Computed values

B2 HfCo
functional: BEEF-vdW, with its ensemble's spread
formation energy per atom: -0.36 eV per atom
experiment: formation enthalpy -95 kJ/mol (experimental value quoted from Guo and Kleppa)

cubic silver phosphate
functional: LAK
a-axis length: 6.114 Å
experiment: a = 6.004 Å (cubic, X-ray diffraction)

BaFeSi4O10 (space group P4/ncc)
functional: r²SCAN+rVV10
bulk modulus B_0: 92 GPa
experiment: bulk modulus 62 GPa (gillespite I (tetragonal), single crystal, isothermal, static compression)

hcp holmium
functional: LDA
bulk modulus B_0: 48 GPa
experiment: bulk modulus 40.2 GPa (hcp, 300 K)

cadmium thiogallate (CdGa₂S₄)
functional: RPBE
a-axis length: 5.749 Å
lattice parameter c: 10.514 Å
experiment: a = 5.577, c = 10.08 Å (thiogallate)

HoAu₃ (space group Pmmn)
functional: SCAN
a-axis length: 4.973 Å
unit cell dimension b: 6.048 Å
lattice parameter c: 5.052 Å
experiment: a = 4.966, b = 6.06, c = 5.086 Å (diffraction, on the paper's own axes)

iron monoaluminide (space group Pm3̄m)
functional: BLYP
effective isotropic shear modulus μ: 83.0 GPa
Young's modulus of a randomly oriented polycrystal: 213 GPa
orientation-averaged Poisson's ratio: 0.281
C11: 230 GPa
C12: 128 GPa
C13: 128 GPa
experiment: Young's modulus 261 GPa (B2)

Ba3MgNb2O9 (space group P-3m1)
functional: r²SCAN0
formation energy per atom: -3.25 eV per atom

CaWO4 (space group I41/a), on the r2SCAN+rVV10 structure
functional: r2SCAN
remark: of the electrons alone, at long wavelengths
optical index n: 1.91
Δn: 0.0128
experiment: refractive index 1.918 (scheelite, at 589 nm), size of the birefringence 0.016 (scheelite, at 589 nm, natural)

Cs3Bi2Br9 (space group P-3m1)
functional: HSE06+D3
a-axis length: 7.865 Å
lattice parameter c: 9.756 Å
experiment: a = 7.967, c = 9.842 Å (layered vacancy-ordered perovskite, 300 K, powder XRD)

Na3Li(SO4)2·6H2O (space group R3c)
functional: revPBE+D3
a-axis length: 8.439 Å
lattice parameter c: 30.243 Å
experiment: a = 8.44, c = 30.19 Å

NaH3Se2O6 (space group P21/c)
functional: HSE06
formation energy per atom: -1.03 eV per atom
experiment: formation enthalpy -1316.6 kJ/mol (single crystal, 298.15 K, solution/reaction calorimetry)

ferrite (iron)
functional: r²SCAN+D4
effective isotropic shear modulus μ: 67.9 GPa
Young's modulus of a randomly oriented polycrystal: 181 GPa
orientation-averaged Poisson's ratio: 0.333
C11: 230 GPa
C12: 156 GPa
C13: 156 GPa
experiment: shear modulus 81.6 GPa (bcc), Young's modulus 211 GPa (bcc), Poisson's ratio 0.28 (α, 293 K), C11 237 GPa (bcc, 250 K), C12 146.5 GPa (bcc)

rocksalt sodium iodide
functional: PBE+D3
ε_inf: 3.46
experiment: electronic permittivity 2.98 (rocksalt, long-wavelength electronic)

full-Heusler Co₂TiGa
functional: r²SCAN+rVV10
a-axis length: 5.799 Å
experiment: a = 5.848 Å (L2_1)

Ti2GeC MAX phase (space group P63/mmc)
functional: rVV10
a-axis length: 3.111 Å
lattice parameter c: 13.024 Å
experiment: a = 3.07, c = 12.93 Å (MAX phase)